Calculated properties

Compound  Space group  measured  Theory  Result
manganese aluminum boride MAB phase  -  ordered moment = 0.71 μB (for Mn, at 1.6 K, by neutron diffraction)  HSEsol  density of states within about 0.4 eV of the Fermi level 0.131 states/eV per atom; spin polarisation near the Fermi level 68.38 %; largest spin moment on one atom 0.622 μB
orthorhombic In2Ga6As2Bi5Sb  Fmm2  -  DFT (r2SCAN)  energy of formation -0.10 eV/atom